| Crystal | Space group | Case | Theory | Remark | Result | observed |
|---|---|---|---|---|---|---|
| α-quartz GeO2 | P3121 | -3% biaxial strain in the (0001) plane | LDA | without LO-TO splitting | highest Γ-point phonon frequency 861 cm^-1 | unstrained GeO2 (P3121): highest zone-centre phonon 960 cm⁻¹ (Raman) |
| LaNi₃Cu₂ | P6/mmm | +2.4% (0001) biaxial strain | r²SCAN | - | N(E) within ~0.2 eV of EF 0.559 states/eV per atom; ΔE vs. the undeformed cell 11.83 meV atom⁻¹; mean biaxial stress (tension positive) 5.285 GPa | - |
| Al₃BN₂P₂ | P4̄m2 | - | PET-OMAD-S (machine-learned potential) | without LO-TO splitting | highest Γ-point phonon frequency 717 cm^-1 | - |
| Ag₂In | Immm | - | HSE06 | - | volume per atom 19 Å3/atom | - |
| cubic ZrC | - | +3% (110) biaxial strain, out-of-plane dimension fixed | PET-OMAD-S (machine-learned potential) | - | softest optical mode frequency at q = 0 (negative if unstable) 318.6 cm^-1 | - |
| Cu₄S₃O | I4̄2m | at 7.5 gigapascals | r²SCAN | - | theoretical energy band gap 0.0 eV | - |
| Cs₄HFBr₂ | P2/m | - | SevenNet-0 (machine-learned potential) | - | volume per atom 41 Å3/atom | - |
| InSeF | C2/m | - | HSE06+D3(BJ) | - | softest optical mode frequency at q = 0 (negative if unstable) 65.24 cm^-1 | - |
| CaLaIn₄ | Imm2 | - | PET-OMat-S (machine-learned potential) | without LO-TO splitting | highest Γ-point phonon frequency 152 cm^-1 | - |
| Ti₆CN₅ | P3̄m1 | - | r²SCAN | - | lattice constant a 3.004 Å; unit-cell edge length c 14.72 Å; mass per unit volume 5.331 g/cm³; average nearest-neighbour interatomic distance 2.118 Å | - |
| VAl | Cmmm | - | PBEsol | - | electron-phonon coupling constant λ 0.266; average distance an electron travels between collisions at room temperature 8.981 nm | - |
| La2CCl2 | P-3m1 | on the lattice of Gd2CCl2 | r2SCAN+D3(BJ) | - | softest optical mode frequency at q = 0 (negative if unstable) -230.2 cm^-1 | - |
| RuIn3 | P42/mnm | - | r²SCAN | - | volume per atom 22 Å3/atom | - |
| CaLaCoNi | Amm2 | - | r²SCAN | - | theoretical energy band gap 0.0 eV | - |
| BaZnO2 | P3121 | -1.2% uniaxial strain along [0001] | DD-r2SCANH | - | theoretical min. direct gap 5.084 eV | - |
| MgHfPtZn | F4̄3m | at 15 gigapascals | optPBE-vdW | - | softest optical mode frequency at q = 0 (negative if unstable) 121.9 cm^-1 | - |
| WPt₅ | P6̄2m | uniaxial strain ∥ [11̄00]: +1% | r²SCAN | - | average transverse strain -0.339 % | - |
| SiGe | P63mc | +1% biaxial strain in the (10-10) plane | GFN1-xTB (tight binding) | - | ΔE vs. the undeformed cell 2.088 meV atom⁻¹; mean biaxial stress (tension positive) 1.433 GPa | - |
| ordered PdIn₀.₅Ga₀.₅ | P4/mmm | - | PBEsol | - | ΘD (elastic) 252.2 K | - |
| Ta₂Nb₇ | C2/m | - | r2SCAN+D3(BJ) | - | volume per atom 18 Å3/atom | - |
| cubic YOH | F-43m | - | r2SCAN+D3(BJ) | - | theoretical energy band gap 4.2 eV | YOH (fcc): optical gap 3.6 eV (film, direct allowed transitions, approximate value) |
| BaCaH2N2 | I41md | - | PBEsol | doubtful | harmonic average of the effective mass of holes over crystal directions 0.860 mₑ | - |
| CuHg₂GaTe₄ | Cm | - | MACE-MPA-0 (machine-learned potential) | without LO-TO splitting | highest Γ-point phonon frequency 174 cm^-1 | - |
| HgTlGaSnBr4 | Cm | - | HSE06 | - | theoretical energy band gap 2.3 eV | - |